| Crystal | Symmetry | System | Method | Remark | Result | lab value |
|---|---|---|---|---|---|---|
| rhombohedral Tl₃AsS₃ | R3m | +2% biaxial strain in the (11-20) plane | rSCAN | - | calculated smallest direct gap 1.109 eV | - |
| trigonal MnCdTe₂ | P3m1 | on the lattice of CdZnTe2 | DFT-PBEsol | - | largest spin moment on one atom 4.781 μB | - |
| TaNbMo4 | F-43m | - | DFT (LDA) | - | density of states within about 0.2 eV of the Fermi level 1.169 states/eV per atom | - |
| Au | Im-3m | - | DFT (LDA) | - | volume 17 Å³ per atom | Au (Fm-3m): volume = 16.96 Å³/atom (diffraction) |
| orthorhombic Ti₂ZrPb₃O₉ | Cmmm | at 8 GPa | HSEsol | - | calculated smallest direct gap 3.226 eV | - |
| monoclinic Fe₃LiK₂F₁₂ | C2/m | - | PBE+U | - | net magnetic moment 0.3 μB per atom | - |
| SrCdOsO4 | I4mm | - | DFT-PBEsol | - | formation energy -1.5 eV per atom | - |
| tetragonal ordered Ta₀.₅Nb₀.₅C | P4/mmm | at 2.5 GPa | DFT-r2SCAN | - | volume 11 Å³ per atom | - |
| tetragonal Zn₂CdTe₃ | I-4m2 | +4.5% shear strain between [001] and [110] | PET-MAD-S 1.6 (machine-learned potential) | - | energy relative to the unstrained cell 4.797 meV/atom; shear stress 1.112 GPa | - |
| Pt2GeSi | P4/mmm | at 8 GPa | rSCAN | - | density of states within about 0.2 eV of the Fermi level 0.441 states/eV per atom; mean Fermi velocity 7.019 10⁵ m/s | - |
| orthorhombic NiGe | Pnma | - | DFT-r2SCAN | doubtful: it includes the strain energy of another functional's geometry | formation energy -0.3 eV per atom | - |
| trigonal PtCuAsI | P3m1 | - | DFT-r2SCAN | - | calculated band gap 0.0 eV | - |
| monoclinic BiTl₆SbO₆ | Cm | - | DFT-PBE | doubtful | hole mass (harmonic mean over directions) 1.183 m_e | - |
| monoclinic VTaSe₅ | Pm | -1% biaxial strain in the (001) plane | GLLB-SC | - | calculated band gap 0.6 eV | - |
| ThCr2Si2-type Co₂PrSi₂ | I4/mmm | +1.6% biaxial strain in the (001) plane, other dimensions held | CHGNet 0.3.0 (machine-learned potential) | - | energy relative to the unstrained cell 7.015 meV/atom; mean in-plane stress, positive in tension 4.278 GPa | - |
| trigonal GaSc₂N₃ | P3m1 | on the lattice of In2GaN3 | DFT-PBEsol | - | mean distance to the nearest neighbour 2.065 Å; mean distance from the Sc site to its 4 nearest neighbours 2.115 Å | - |